Simulation summary

r2SCAN meta-GGA predicts that orthorhombic AlCa2F7 [Pnma] has a B_0 of 78 GPa.

r2SCAN meta-GGA gives monoclinic WNbTiBi5O15 [Cc] a B_0 of 63 GPa.

r2SCAN meta-GGA predicts that tetragonal Y5Si2B8 [P4/mbm] has a B_0 of 129 GPa.

r2SCAN meta-GGA gives A-site-ordered perovskite Mn4Cu3SmO12 a B_0 of 229 GPa.

r2SCAN+rVV10 predicts that cubic ordered CdSe0.75S0.25 [P-43m] has a B_0 of 56 GPa.

r2SCAN meta-GGA gives trigonal Sn2Hf4CN [P-3m1] a B_0 of 155 GPa.

r2SCAN meta-GGA predicts that orthorhombic Mn2TaB4 [Immm] has a B_0 of 262 GPa.

r2SCAN meta-GGA gives hexagonal AlHf4C2N [P6_3mc] a B_0 of 189 GPa.

r2SCAN meta-GGA gives CoSn-type TlPt a B_0 of 113 GPa.

r2SCAN meta-GGA predicts that monoclinic Gd3B2O9H3 [Cc] has a B_0 of 133 GPa.

r2SCAN meta-GGA gives Hf2CoAs [P21/m] a B_0 of 148 GPa.

r2SCAN meta-GGA predicts that CuRh2Se4 [Fd-3m] has a B_0 of 101 GPa.

r2SCAN meta-GGA gives TaCoB [Pmmn] a B_0 of 284 GPa.

r2SCAN+rVV10 gives monoclinic CaYO4 [Cm] a B_0 of 91 GPa.

Measurements on Mg2Si (Fm-3m) find a bulk modulus of 55 GPa. r2SCAN+rVV10 predicts that cubic Mg2Si has a B_0 of 59 GPa.

r2SCAN meta-GGA gives Na6MgTi3Si2O8(PO4)4 [P1] a B_0 of 99 GPa.

r2SCAN meta-GGA predicts that orthorhombic BaRbPO4 [Pnma] has a B_0 of 59 GPa.

r2SCAN+D4 predicts that triclinic Li2C2H2N10·3H2O [P-1] has a B_0 of 30 GPa.

r2SCAN+rVV10 gives InGeTe2 [R-3m] a B_0 of 53 GPa.

r2SCAN meta-GGA gives Fe2NiB [I-4] a B_0 of 217 GPa.

r2SCAN+rVV10 gives monoclinic AgS2 [P2_1/c] a B_0 of 21 GPa.

r2SCAN meta-GGA gives ZnGaAlO4 [Imma] a B_0 of 204 GPa.

r2SCAN meta-GGA gives cubic CdAg4Tb [F-43m] a B_0 of 92 GPa.

r2SCAN+rVV10 gives monoclinic AuSbTe [C2/m] a B_0 of 38 GPa.